Calculated properties

## MoNiAl$_{2}$ (space group #225), +2% biaxial strain in the (001) plane
HSE03 results
frequency of the lowest Γ-point optical mode (negative values denote imaginary frequencies): 177.7 1/cm

## Ni$_{2}$CrS$_{4}$ (space group #121)
vdW-DF-cx results
DOS near E$_{F}$ (about ±0.4 eV): 0.764 states/eV per atom

## Al$_{2}$Se$_{2}$S (space group #8)
r2SCAN+rVV10 results
ΔH$_{f}$: -1.1 eV atom⁻¹

## K2ZnTe2 (space group Ibam)
vdW-DF2 results
frequency of the lowest Γ-point optical mode (negative values denote imaginary frequencies): 47.85 1/cm

## Tl$_{2}$S (space group #164)
HSE06 hybrid DFT results
atomic volume: 33 Å³ per atom
lab value: volume = 28.71 Å³/atom (diffraction)

## K2PdSe2 (space group Immm)
r2SCAN+D3(BJ) results
one-third of the trace of the high-frequency dielectric tensor: 5.938
polarization-averaged long-wavelength refractive index: 2.437

## Rb$_{2}$Pd$_{3}$Se$_{4}$ (space group #69)
HISS results
m$_{e}$*: 0.63 mₑ

## Na$_{2}$CdBr$_{4}$ (space group #65)
HSE06+BSE results
exciton binding energy (lowest direct state): 0.972 eV
E$_{X}$ (lowest bright state): 3.765 eV
BSE refractive index at 589 nm: 1.949

## α-Ti (space group P63/mmc), +2.4% biaxial strain in the (10-10) plane
DFT (PBEsol) results
remark: without LO-TO splitting
highest-frequency Γ mode without LO–TO splitting: 154 1/cm

## Y$_{2}$GaCu$_{3}$O$_{6}$ (space group #12)
DFT (PBEsol) results
remark: doubtful: it relaxed to a cell whose proportions differ from the given one's by over 8%
frequency of the highest optical mode at Γ in the computed cell: 679.5 1/cm
energy of mixing ΔE$_{mix}$ (reference states: YCuO$_{2}$ and GaCuO$_{2}$, both in space group R-3m): 55.12 meV per atom

## full-Heusler Co$_{2}$MnSb, at 6 GPa
DFT (PBEsol) results
remark: without LO-TO splitting
highest-frequency Γ mode without LO–TO splitting: 255 1/cm

## Pt$_{2}$B (space group #194)
MS-B86bl results
atomic volume: 13 Å³ per atom